Benchmark for C3H10PO3N (P21)

Volume
- calculated, r²SCAN+rVV10: 8.17 Å³/atom
- experiment: 8.53 Å³/atom (150 K, diffraction)